Simulation summary

Calculations on Lu2Ni2Br in P63/mmc with DFT-r2SCAN yield a volume of 20.9 Å³ per atom.
With DFT-r2SCAN, we obtain for KAu₄In₆ in P6̄m2 a volume of 23.3 Å³ per atom. In experiments on KAu4In6 (P-6m2), the volume is 22.70 Å³/atom (293 K, diffraction).
Calculations on BaCu₂Te₂ in Pnma with r2SCAN+rVV10 yield a volume of 25.3 Å³ per atom.
With DFT-r2SCAN, we obtain for Al2Hf4N3 in P-3m1 a volume of 14.2 Å³ per atom.
Calculations on UReB₄ in P6̄m2 with DFT-r2SCAN yield a volume of 10.4 Å³ per atom.
Calculations on CsYTa₂O₇ in Pmc2₁ with DFT-HSE06 yield a volume of 15.0 Å³ per atom.
Calculations on TiSn₄O₆ in P4̄2₁c with DFT-PBEsol yield a volume of 19.6 Å³ per atom.
Calculations on Pd2SeBr2 in I-4m2 with DFT-r2SCAN yield a volume of 25.5 Å³ per atom.
Calculations on Cu₂O₃ in R3̄c with DFT-HSE06 yield a volume of 9.3 Å³ per atom.
Calculations on CaCu2O2 in I41/amd with DFT-r2SCAN yield a volume of 13.1 Å³ per atom.
With DFT-r2SCAN, we obtain for PdAsTe in P2₁3 a volume of 21.5 Å³ per atom.
Calculations on Hf₂Nb₂C₃As in P6₃/mmc with DFT-r2SCAN yield a volume of 13.3 Å³ per atom.
With DFT-r2SCAN, we obtain for Sr₂PbO₄ in Pbam a volume of 15.7 Å³ per atom. In the lab, it shows a volume of 15.47 Å³/atom (diffraction).
Calculations on Hf3N4 in Fd-3m with r2SCANh yield a volume of 13.2 Å³ per atom. When Hf3N4 (I-43d) is measured, the volume is 10.75 Å³/atom (diffraction).
With DFT-HSE06, we obtain for SnGe2Si in I-42d a volume of 24.7 Å³ per atom.
With r2SCAN+U, we obtain for Sr₈GaV₃O₁₆ in C2/m a volume of 13.2 Å³ per atom.